{"formula": "TaTiSi2 (tantalum titanium silicide)", "case": "slab cut parallel to the (11-20) plane, ~7 Å thick ({110} of the parent cubic lattice), outermost Si replaced by Ge", "xc": "vdW-DF-cx", "vacuum work function [eV]": 4.67}
{"formula": "orthorhombic Fe-Zn compound FeZn2", "sg": "Cmcm", "case": "(001) facet, 6.3 Å thick layer", "xc": "HISS", "vacuum work function [eV]": 4.49}
{"formula": "tetragonal Sr-Ag compound Sr8Ag", "sg": "I4/mmm", "case": "(001) facet, 8.8 Å thick layer", "xc": "DFT-r2SCAN", "remark": "doubtful: the k-mesh, or the interpolation on it, may be too coarse", "vacuum work function [eV]": 2.63}
{"formula": "monoclinic Y-Co-Ag compound Y4CoAg", "sg": "C2/c", "case": "(010) facet, 12.1 Å thick layer", "xc": "HISS", "vacuum work function [eV]": 3.21}
{"formula": "tetragonal Ni-Cu-Zn-Al compound NiCuZnAl", "sg": "P4mm", "case": "(110) facet, 6.1 Å thick layer", "xc": "DFT-PBEsol", "vacuum work function [eV]": 4.77}
{"formula": "tetragonal Ag-Cu-Zn compound AgCu2Zn3", "sg": "P4/mmm", "case": "(110) facet, 4.0 Å thick layer", "xc": "DFT-HSE06", "vacuum work function [eV]": 4.18}
{"formula": "tetragonal Mg-Y-Cu compound MgY2Cu2", "sg": "P4/mbm", "case": "(100) facet, 11.4 Å thick layer", "xc": "HISS+SOC", "vacuum work function [eV]": 3.18}
{"formula": "tetragonal Ti-Nb-Mo compound TiNb2Mo3", "sg": "P4/mmm", "case": "(110) facet, 4.5 Å thick layer", "xc": "DFT-PBEsol", "vacuum work function [eV]": 4.54}
{"formula": "tetragonal Mg-La-Y compound Mg3La4Y", "sg": "P4/mmm", "case": "(110) facet, 5.4 Å thick layer", "xc": "DFT-r2SCAN", "vacuum work function [eV]": 3.24}
{"formula": "orthorhombic Ru-Co-Ni-Al compound RuCo2Ni2Al5", "sg": "Amm2", "case": "(010) facet, 4.0 Å thick layer", "xc": "vdW-DF2", "vacuum work function [eV]": 4.82}
{"formula": "orthorhombic Ba-Bi compound BaBi5", "sg": "Immm", "case": "(100) facet, 10.1 Å thick layer", "xc": "DFT-r2SCAN", "vacuum work function [eV]": 3.53}
{"formula": "tetragonal Ti3MoC4 (titanium molybdenum carbide)", "sg": "I4/mmm", "case": "(100) facet, 10.7 Å thick layer", "xc": "DFT-HSE06", "vacuum work function [eV]": 3.92}
{"formula": "rhombohedral Ir-Ni compound IrNi", "sg": "R-3m", "case": "(10-10) facet, 4.6 Å thick layer", "xc": "vdW-DF", "vacuum work function [eV]": 4.73}
{"formula": "Sc2Ir3Ga", "sg": "P-3m1", "case": "(10-10) surface, 11.5 Å film", "xc": "DFT-PBEsol", "vacuum work function [eV]": 4.06}
{"formula": "MnP-type IrSi", "sg": "Pnma", "case": "(010) facet, 6.5 Å thick layer", "observed": "IrSi (Pnma): work function 5.08 eV (photoemission in UHV)", "xc": "r²SCAN+SOC", "vacuum work function [eV]": 4.83}
{"formula": "Ba-Mg-Au compound BaMg2Au", "case": "slab cut parallel to the (001) plane, around 13 Å in thickness, indices relative to the ordered structure's axes, outermost Mg exchanged for In", "xc": "DFT-PBEsol", "vacuum work function [eV]": 3.66}
{"formula": "AlB2-type YB2", "sg": "P6/mmm", "case": "(10-11) facet, 15.9 Å thick layer", "xc": "HSE12", "vacuum work function [eV]": 3.22}
{"formula": "tetragonal CdSn3Te4 (cadmium tin telluride)", "sg": "P4/mmm", "case": "(110) facet, 6.2 Å thick layer", "xc": "DFT-r2SCAN", "vacuum work function [eV]": 4.13}
{"formula": "tetragonal Ti-Co-Ag compound Ti4Co5Ag", "sg": "P4/mmm", "case": "(110) facet, 4.2 Å thick layer", "xc": "DFT-HSE06", "vacuum work function [eV]": 4.08}
{"formula": "monoclinic Au-Ag-Zn compound AuAg6Zn2", "sg": "C2/m", "case": "(001) facet, 9.5 Å thick layer", "xc": "DFT-PBEsol", "vacuum work function [eV]": 4.43}
{"formula": "Sc-Pt-Ga-Al compound ScPtGaAl", "case": "slab cut parallel to the (110) plane, around 12 Å in thickness, indices relative to the ordered structure's axes, outermost Sc exchanged for Ti", "xc": "DFT-PBEsol", "vacuum work function [eV]": 3.91}
{"formula": "orthorhombic HfNiGe (hafnium nickel germanide)", "sg": "Pnma", "case": "(010) facet, 7.7 Å thick layer", "xc": "DFT-r2SCAN", "vacuum work function [eV]": 4.39}
{"formula": "Ag3CuIn3", "sg": "P63/mmc", "case": "(0001) surface, 11.2 Å film", "xc": "DFT-PBEsol", "vacuum work function [eV]": 4.36}
{"formula": "delta-Pd2Al3", "sg": "P-3m1", "case": "(11-20) surface, 8.4 Å film", "xc": "DFT-HSE06", "vacuum work function [eV]": 4.75}